First-principles data

PET-MAD-S 1.6 (machine-learned potential) predicts that tetragonal Fr₂NbSeCl₅ in I4mm (uniaxial strain ε = +3% along [001]) has an atomic volume of 32.2 Å3/atom.
r2SCAN+D3(BJ) predicts that rhombohedral In₃GaSe₄ in R3m (uniaxial strain ε = +1.6% along [112̄0]) has an atomic volume of 28.5 Å3/atom.
DFT-PBEsol predicts that orthorhombic CsMgCuSe₂ in Cmme has an atomic volume of 27.7 Å3/atom.
DFT-HSE06 predicts that tetragonal Ge₂SSe in I4₁/amd (P = 2 GPa) has an atomic volume of 20.3 Å3/atom.
r2SCAN+D3(BJ) predicts that SeS2 in C2 (+1% uniaxial strain along [010]) has an atomic volume of 25.6 Å3/atom.
MACE-MPA-0 (machine-learned potential) gives orthorhombic Ti₂RuAl in Immm an atomic volume of 15.4 Å3/atom.
Experiment gives MgTe (P63mc) a volume of 33.00 Å³/atom (diffraction). DFT-r2SCAN gives wurtzite magnesium telluride an atomic volume of 33.7 Å3/atom.
r2SCAN+D3(BJ) predicts that tetragonal In₅P₂As₃ in I4̄m2 has an atomic volume of 27.0 Å3/atom.
DFT-PBEsol gives trigonal MgYSiGe₂ in P3m1 an atomic volume of 21.0 Å3/atom.
PET-OMat-S (machine-learned potential) predicts that LaO2 in I41/amd has an atomic volume of 21.4 Å3/atom.
PET-OMAD-S+D3(BJ) (machine-learned potential) predicts that orthorhombic K₃SbS₂Se₂ in Fmm2 has an atomic volume of 27.4 Å3/atom.
In the lab, unstrained Ag (P63/mmc) shows a volume of 17.81 Å³/atom (diffraction). GFN1-xTB (tight binding) predicts that hcp metallic silver in P6₃/mmc (biaxially strained by +2% in the (112̄0) plane) has an atomic volume of 19.3 Å3/atom.